RbTlSnF6 (P3m1, no. 156) (with the lattice vectors of CsTlSnF6) was studied in MS2, where its calculated VBM–CBM gap equals 5.0 eV.
Within LAK, Co8Ge5Si3 (R3) is found to have a calculated VBM–CBM gap of 0.0 eV.
Within DFT (PBE), a free-standing 2D crystal of GeTe is found to have a calculated VBM–CBM gap of 0.6 eV.
HfTa (P4/mmm, no. 123) was studied in DFT (PBEsol), where its calculated VBM–CBM gap equals 0.0 eV.
GeSc2Se2Te2 (I-4m2) (+2.25% uniaxial strain along [100]) was studied in SCAN, where its calculated VBM–CBM gap equals 0.5 eV.
Within DFT (PBE), NaLaTi2O6 (P4/mmm, no. 123) is found to have a calculated VBM–CBM gap of 2.0 eV.
InAlO3 (Cm, no. 8) was studied in HSE06@PBE, where its calculated VBM–CBM gap equals 3.7 eV.
A free-standing 2D crystal of MnPS3 was studied in DFT (LDA), where its calculated VBM–CBM gap equals 0.0 eV.
ordered GaP0.25As0.75 (Amm2, no. 38) was studied in PBEsol0, where its calculated VBM–CBM gap equals 1.7 eV. In the lab, GaP0.25As0.75 (alloy, F-43m) shows a band gap of 1.72 eV (film, photoluminescence).
Ga3Al3P2As4 (P3m1, no. 156) ([1-100], [0001] shear strain component = +3.38%) was studied in HSE06@PBE, where its calculated VBM–CBM gap equals 1.7 eV.
MgCdAl4O8 (F-43m, no. 216) was studied in DFT (PBEsol), where its calculated VBM–CBM gap equals 3.6 eV.
Within SCAN, GaAl2As2Sb (Imm2, no. 44) is found to have a calculated VBM–CBM gap of 1.3 eV.